Q: What does rev-vdW-DF2 give for SnBiSbTe4 (space group R3m, No. 160)?
A: The V/N is 33 Å³ per atom.

Q: What does GGA-PBEsol give for the MgRuN2(11-20) surface (space group R3m, No. 160) (6.5 Å film) (remark: doubtful: it includes the strain energy of another functional's geometry)?
A: The surface energy is 0.8 J/m2.

Task: estimate the PBE+D3(BJ) result for a free-standing 2D crystal of WCTe (space group Cmc21, No. 36) (2 layers).
Answer: E_vac − EF 4.3 eV

Q: What does r2SCAN meta-GGA give for a neutral Mg-site vacancy (6-fold site) in anti-La2O3-type Mg3Sb2 (45-atom cell)?
A: The average outward movement of the atoms coordinating the defect site is 0.013 Å and the largest host-atom relaxation distance is 0.104 Å.

Q: What does MACE-MPA-0 (machine-learned potential) give for the (10-10) surface of K2Pb2Si2O7 (space group P-3) (5.0 Å film)?
A: The surface energy is 0.4 J/m2.

Q: What does GGA-PBE give for ordered Mg0.5Cd0.5SnO3 (space group Cm, No. 8)?
A: The a-axis length is 11.82 Å, the b is 3.271 Å and the c-axis length is 7.412 Å.

Task: estimate the DFT-LDA result for Ge substituting for Ga (site 2 of 8) in Ga8Se7S (space group Cm) (1 in 16) (remark: doubtful: it includes the strain energy of another functional's geometry).
Answer: ΔE_sub 1.6 eV

Q: What does vdW-DF-cx give for a neutral In vacancy (site 2 of 2) in Sc3In2AlN6 (space group P3m1) (36-atom cell)?
A: The M_tot per cell is 3 μB and the maximum spin magnetic moment on a single atom is 0.812 μB.

Task: estimate the GGA-PBEsol result for the SnSi2Ge3(0 1 0) surface (space group Imm2, No. 44) (18.0 Å film, hydrogen-capped).
Answer: electron affinity χ 3.7 eV

Q: What does GGA-PBEsol give for trigonal LiNbO3?
A: The V/N is 11 Å³ per atom.
Experimentally, it has a volume of 10.61 Å³/atom (293 K, diffraction).

Q: What does GGA-PBEsol give for Ga2AsN (space group P-4m2, No. 115)?
A: The Hill shear modulus is 49.68 GPa, the Young's modulus (Voigt–Reuss–Hill average) is 128.7 GPa, the enthalpy of mixing ΔH_mix from the F-43m end members GaAs and GaN is 321.5 meV atom⁻¹, the ν_VRH is 0.295, the polycrystalline P-wave velocity is 5.440 km/s and the transverse acoustic velocity vT in polycrystalline form is 2.932 km/s.

Q: What does GGA-PBEsol give for BiRuAl2O6 (space group R3, No. 146)?
A: The a-axis length is 5.193 Å and the c-axis length is 13.41 Å.